Computed values

Crystal, Space group, System, Theory, Calculated band gap [eV], lab value
Ca3Li2Al, P4/mmm, -, DFT-PBEsol, 0.00, -
TiIr, Cmmm, -, MS2, 0.00, "TiIr (phase not stated): band gap 0 eV (a metal, no gap)"
Mg3Zn2O5, Immm, at 4 GPa, DFT (r2SCAN), 3.52, -
WC-type molybdenum phosphide, -, -, rSCAN, 0.00, "band gap 0 eV (a metal, no gap)"
MgFePt2, P4/mmm, biaxially strained by +0.5% in the (001) plane, DFT (r2SCAN), 0.00, -
MgCdZn2S4, I-42m, uniaxial strain ε = +0.75% along [110], rMS-RPBEl, 2.42, -
2H delafossite copper aluminum oxide, -, -, HSEsol, 3.61, -
NiC2N2Se2, C2/m, -, rVV10, 0.25, -